Ti<sub>2</sub>MoZn (Fm-3m, cubic) was studied in PET-OMat-S (machine-learned potential), where its Hill-averaged shear modulus G<sub>H</sub> equals 34.68 GPa, its VRH Young's modulus equals 96.05 GPa, its elastic tensor component C<sub>11</sub> equals 187.6 GPa, its elastic tensor component C<sub>12</sub> equals 109.8 GPa, its elastic tensor component C<sub>13</sub> equals 119.3 GPa and its elastic tensor component C<sub>33</sub> equals 178.6 GPa.

AgAlS<sub>2</sub> (P-4m2, tetragonal) (under 1.5 GPa pressure) was studied in r2SCANh, where its mean atomic volume equals 21 A^3/atom. In experiments on AgAlS2 (P3m1) at ambient pressure, the volume is 18.14 Å³/atom (diffraction).